DFT results

WC predicts that Ba$_{2}$InTaO$_{6}$ (Fm$\bar{3}$m, no. 225) (remark: doubtful: it includes the strain energy of another functional's geometry) has an E$_{form}$ of -2.75 eV/atom.
revTPSS gives cubic PbHfO3 (Pm-3m) (started as Pmmm) a calculated E$_{g}$ (direct) of 2.427 eV. Experiment gives PbHfO3 (perovskite, Pbam) a band gap of 3.4 eV (optical measurement).
GGA-PBE gives BeCd$_{2}$ZnSe$_{4}$ (Pm, no. 6) (+0.75% biaxial strain in the (100) plane) a conduction-band effective mass of 0.11 m₀.
PBE+D4 gives K$_{2}$NaGaP$_{2}$ (Ibam, no. 72) (+3% uniaxial strain along [010]) a calculated band gap of 1.29 eV.